| formula | space group | system | experiment | functional | remark | result |
|---|---|---|---|---|---|---|
| Hf3Nb2Al3 | P63/mcm | Sc substituting for Nb, 25% Sc | - | rev-vdW-DF2 | - | density of electronic states g(E) within roughly 0.4 eV on either side of the Fermi level 0.828 states/eV per atom |
| Bi₂InSb₂Sc₃Te₁₂ | - | two-dimensional structure | - | PET-MAD-S 1.6 (machine-learned potential) | - | ΔEf -0.68 eV per atom |
| O₁₀Ta₃V | #6 | - | - | PBE0 | - | theoretical largest energy gap near the Fermi level 3.739 eV; theoretical energy of the lowest unoccupied state relative to the highest occupied state 3.739 eV |
| HfS₂TaTe₂ | - | neutral point defect Vac_{Hf} in a sheet, 36-atom cell, from the pure elements | - | DFT-PBE | doubtful: it includes the strain energy of another functional's geometry | energy of formation 3.18 eV |
| SiGe | P3m1 | (11-20) surface, 5.9 Å film, hydrogen-capped | - | DFT-PBE | - | ionisation energy 4.71 eV |
| Mo₄Nb₂Ti | #8 | - | - | DFT-PBE | - | density of electronic states g(E) within roughly 0.4 eV on either side of the Fermi level 0.834 states/eV per atom |
| ordered Sn₀.₅Ge₀.₁₂₅Si₀.₃₇₅ | #6 | point defect Sb_{Sn} (next to 1 Ge and 3 Si), 6.25% Sb | - | DFT-PBE | doubtful | density of electronic states g(E) within roughly 0.4 eV on either side of the Fermi level 0.169 states/eV per atom |
| GeMgN₄Pb₂ | #82 | point defect In_{Ge}, 1 in 4 | - | DFT (LDA) | doubtful: it includes the strain energy of another functional's geometry | energy of substitution 0.79 eV |
| diantimony trisulfide | #166 | two-dimensional structure, 2 layers | - | PBE+D3 | - | ionisation energy 5.61 eV |
| t-hafnium(IV) oxide (100) | - | 10.7 Å film | - | PBE0@PBE | - | ionisation energy 7.29 eV |
| ε-gallium monoselenide | - | two-dimensional structure, 3 layers | GaSe (P-6m2): ionisation energy = 5.4 eV (ultraviolet photoemission in ultrahigh vacuum) | PBE+D3(BJ) | - | ionisation energy 5.31 eV |
| gamma-titanium monoaluminide (110) | - | 8.0 Å film | - | LDA (VWN) | - | density of electronic states g(E) within roughly 0.2 eV on either side of the Fermi level 1.116 states/eV per atom |
| AlCNb₂ MAX phase | - | point defect B_{C}, 1 in 8 | - | DFT-PBE | doubtful: it includes the strain energy of another functional's geometry | energy of substitution 0.29 eV |
| BiGaMg₄ (112̄0) | #166 | 9.3 Å film | - | DFT-PBE | doubtful: it includes the strain energy of another functional's geometry | surface energy σ 0.60 J/m^2 |
| Bi₃Pt₂Sb (0001) | #148 | 11.9 Å film | - | DFT (LDA) | - | WF 4.25 eV |
| ordered Ta₀.₅Nb₀.₅N | #164 | - | - | MACE-MPA-0 (machine-learned potential) | - | wavenumber of the lowest-lying optical phonon at the Brillouin zone centre (negative if imaginary) 128.4 cm^-1 |